We ran DFT-PBEsol on the CaScCuSe3(010) surface (P21/m) (7.7 Å thick layer) and found that its ionization potential is 5.0 eV.

When AuCu3-type USn3 is calculated with DFT-PBEsol (remark: not the ground state), the formation energy is -0.2 eV per atom. In experiments on it, the formation enthalpy is -96.6 kJ/mol (298 K).

We ran HSE06+D3(BJ) on the Ca2AuN(110) surface (Cmcm) (10.3 Å thick layer) and found that its electron affinity is 2.4 eV.

We ran DFT-r2SCAN on SrTaIr2Al (I-4m2) and found that its volume is 20 Å³ per atom.

We ran DFT-PBEsol on the point defect Pb(In) (site 1 of 2) in Sc12CuIn3 (P4/mmm) (1 in every 6 substituted) (remark: doubtful: the average over energy may be far from the value at the Fermi level itself, and can even change the other way) and found that its spin polarisation near the Fermi level is 17.89 %.

We ran DFT-PBEsol on the (001) surface of Zr8Au (I4/mmm) (4.2 Å film) (remark: doubtful) and found that its density of states within about 0.2 eV of the Fermi level is 0.974 states/eV per atom.

We ran DFT-r2SCAN on Sb substituting for Te (site 1 of 3) in Zn7S4Te3 (R3m) (1 in 9) and found that its lattice constant a is 4.021 Å, its lattice constant c is 69.61 Å, its mean distance from the doped site to its 4 nearest neighbours is 2.547 Å and its change in volume per atom is -0.276 %.

We ran r²SCAN+D3(BJ) on Sb substituting for Te (site 2 of 4) in Hf3ZrSe4Te4 (P3m1) (1 in 12) and found that its density of states within about 0.4 eV of the Fermi level is 0.212 states/eV per atom.

We ran DFT-HSE06 on the point defect Ni(Al) in RuAl2 (I4/mmm) (1 in every 18 substituted) (remark: doubtful) and found that its net spin moment of the cell is 0.000 μB and its largest spin moment on one atom is 0.000 μB.

When silver orthoarsenate (R3c) is calculated with r²SCAN+D4, the computed band gap is 0.3 eV. Measurements on Ag3AsO4 (P-43n) find an optical gap of 1.55 eV (from a Tauc plot for direct transitions, at an unstated temperature, by diffuse reflectance, on a powder).

We ran DFT-r2SCAN on Sn substituting for Ti in ZrTi2N (Cmmm) (1 in 18) and found that its density of states within about 0.4 eV of the Fermi level is 0.594 states/eV per atom.

We ran optB86b-vdW on the point defect Ga(Si) (next to 3 C and 1 Si) in Ge2SiC (R3m) (x_Ga = 25%) and found that its density of states within about 0.4 eV of the Fermi level is 0.165 states/eV per atom.

We ran HISS on the (110) surface of PdNi4 (I4/mmm) (9.0 Å film) and found that its computed band gap is 0.0 eV.

We ran DFT-PBEsol on Np2Pd2In (P4/mbm) (remark: not the ground state) and found that its lattice constant a is 7.502 Å, its lattice constant c is 3.776 Å, its density is 12.53 g/cm³, its mean distance to the nearest neighbour is 2.835 Å and its shortest distance between two atoms is 2.799 Å.

We ran r²SCAN+SOC on the Ba2Ca3Ag2(001) surface (C2/m) (8.8 Å thick layer) and found that its work function is 2.8 eV.

When Cd3AlGa2Bi3Te3 (Cm) is calculated with DFT-PBEsol, the shear modulus (Hill average) is 18.06 GPa, the Young's modulus (Hill average) is 47.27 GPa, the highest zone-centre vibration of the computed cell is 285.7 cm⁻¹, the energy of mixing from CdAlBiTe and CdGaBiTe in the R3m structure is 1.101 meV/atom, the Poisson's ratio (Hill average) is 0.309 and the longitudinal speed of sound in a polycrystal is 3.203 km/s.

When Y2RuFe3 (P63/mmc) is calculated with DFT-PBEsol, the lattice constant a is 5.034 Å and the lattice constant c is 8.548 Å.

When Rh3Pb (Fmmm) is calculated with DFT-r2SCAN, the density of states within about 0.4 eV of the Fermi level is 1.096 states/eV per atom, the shear modulus (Hill average) is 68.45 GPa, the Young's modulus (Hill average) is 184.6 GPa, the Poisson's ratio (Hill average) is 0.349, the longitudinal speed of sound in a polycrystal is 4.660 km/s and the transverse speed of sound in a polycrystal is 2.246 km/s.

We ran DFT-r2SCAN on the Nb6VPd(100) surface (I4/mmm) (6.9 Å thick layer) and found that its work function is 4.4 eV.

We ran DFT-PBEsol on a neutral Ga vacancy in Ga2Al (P4/mmm) (54-atom cell) and found that its density of states within about 0.4 eV of the Fermi level is 0.406 states/eV per atom.

We ran DFT-PBEsol on the neutral point defect Vac(Bi) (6-fold site) in graţianite (MnBi2S4) (vs. pure elements, 28 atoms/cell) (remark: not the ground state) and found that its formation energy is 1.2 eV.

When the (110) surface of Mg5ZnGa4 (P4/mmm) (9.3 Å film) is calculated with DFT-r2SCAN (remark: doubtful: the cells may differ in a second way, such as a distortion that only some of them made, so their differences needn't come from the stated change), the surface energy is 0.7 J/m².

When the point defect Cl(O) (site 1 of 7) in Y3TaO7 (P-1) (1 in every 28 substituted) is calculated with r²SCAN+D3(BJ)-ATM, the net spin moment of the cell is 1 μB and the largest spin moment on one atom is 0.365 μB.

When the point defect Mo(V) in Ta5VSn2 (P-4m2) (1 in every 4 substituted) is calculated with DFT-PBEsol, the substitution energy is -0.3 eV.